Within r²SCAN, AsLa₂LiO₆ (C2) is found to have an E_f of -2.8 eV/atom.
O₂PbPd (Imma) was studied in GGA-PBE, where its magnetic moment per atom equals 0.0 μB per atom.
Within GGA-PBE, cinnabar HgTe (P3₁21) is found to have an average volume per atom of 34 Å³ per atom. As measured, HgTe (F-43m) has a volume of 33.70 Å³/atom (diffraction).
Cr₂RbSbSe₂ (P-6m2) was studied in r²SCAN, where its magnetic polarization (J = μ_0M) from r2SCAN equals 0.00 T.
Within r²SCAN, double perovskite Ba₂O₆ScTa is found to have an E_f of -3.5 eV/atom.
Fe₃NaO₆Tl₂ (P1) was studied in r²SCAN, where its average volume per atom equals 17 Å³ per atom.
Within r²SCAN+rVV10, Br₄F₂Tl₂V (I4/mmm) is found to have an E_f of -1.6 eV/atom.
Within RPBE, I₄LiMgRb (I-4) (compare: mixture) is found to have a volume calculated with the RPBE functional of 52.12 Å³ per atom and an E_form (GGA-RPBE) of -1.252 eV/atom.
Within r²SCAN, IrO₂Rb (R-3m) is found to have a theoretical density of 9.32 g/cm^3, an energy relative to competing phases of 103 meV atom⁻¹ and a cohesive energy Ec of 4.42 eV/atom.
Within an optimally tuned hybrid, CaO₂ (Pna2₁) is found to have a computed energy band gap of 7.8 eV.
BaMgO₂ (P3₁21) was studied in r²SCAN+rVV10, where its magnetic moment per atom equals 0.0 μB per atom.
Cs₃P₄Ru₄ (P4mm) (ISPIN = 1) was studied in r²SCAN+rVV10, where its theoretical density equals 5.44 g/cm^3, its cohesive energy Ec equals 4.55 eV/atom and its DOS at the Fermi level equals 0.506 per eV per atom.
Cl₆K₂Th (P2₁/c) was studied in r²SCAN+rVV10, where its theoretical density equals 3.09 g/cm^3 and its cohesive energy Ec equals 4.26 eV/atom.
AsBiBr₃I₃ (P-1) was studied in r²SCAN+D4, where its theoretical density equals 4.89 g/cm^3.
Ba₂HP (R-3m) was studied in DD-r²SCANH with spin-orbit coupling, where its Eg^dir − Eg (DD-r2SCANH) equals 0.08 eV.
Fe₉Ge₃O₁₆ (C2) was studied in r²SCAN, where its E_f equals -1.6 eV/atom.
CaKP (P6₃/mmc) was studied in r²SCAN, where its shear modulus μ equals 26 GPa and its Young's modulus equals 64 GPa.
Within PBE with independent particles and HSE06's gap, at long wavelengths, O₃Pm₂ (C2/m) (gap: HSE06, wavelength: 589, thickness: 500) is found to have a zero-frequency IPA refractive index n(0) of 2.05 and an IPA birefringence Δn(0) in the static limit of 0.043.
Ac₂I₂O₄Th (I4/mmm) was studied in HSE, where its computed smallest direct band-gap energy Eg,dir equals 4.93 eV.
CsNaAg2Te2 (P-3m1) was studied in r²SCAN+rVV10, where its average volume per atom equals 30 Å³ per atom.
Within r²SCAN+rVV10, DyNaS₂ (R-3m) is found to have an average volume per atom of 22 Å³ per atom.
YAcF6 (Pmn21) was studied in r²SCAN+rVV10, where its E_f equals -4.5 eV/atom.
ZrTiAl2 (P4/mmm) was studied in r²SCAN, where its average volume per atom equals 18 Å³ per atom.
As₈La₉Ni₂ (R-3m) was studied in r²SCAN, where its maximum local magnetic moment equals 0.42 μB, its saturation magnetic polarisation Js equals 0.01 T, its abs((N_↑ − N_↓)/(N_↑ + N_↓)) at EF equals 34 % and its E(lowest non-FM order) − E(FM) equals 0.0 meV per magnetic atom.
KBaCrF6 (P3m1) was studied in r²SCAN+U, where its E_f equals -3.5 eV/atom.
Within r²SCAN, FeO₅Sr₄ (Pmmm) is found to have a maximum local magnetic moment of 3.23 μB, a saturation magnetic polarisation Js of 0.00 T and an E(lowest non-FM order) − E(FM) of -118 meV per magnetic atom.
Within GGA-PBE, F₆KNb (P-31c) (compare: structure) is found to have an Eg (PBE) of 5.56 eV.
B₄LaRu₄ (P4₂/n) (species: Cu Si) was studied in r²SCAN, where its energy released on reaction with solid Cu equals 0 eV per Cu atom, its first-step copper uptake by weight of starting material equals 0.0 %, its energy released on reacting with solid Si equals 1.34 eV per Si atom and its first-step silicon uptake by weight of starting material equals 2.2 %.
Within GGA-PBE, CdLi₂O₄Si (Pmn2₁) is found to have a theoretical density of 3.98 g/cm^3, an energy relative to competing phases of -34 meV atom⁻¹ and a cohesive energy Ec of 4.81 eV/atom.
Within PBE+D3, BrF₂Sb (C2) is found to have an average volume per atom of 25 Å³ per atom.
Within r²SCAN, Ca2SbF4 (R-3m) is found to have an average volume per atom of 17 Å³ per atom.
Within HSE, GeTe (Pnma) is found to have a computed smallest direct band-gap energy Eg,dir of 0.81 eV.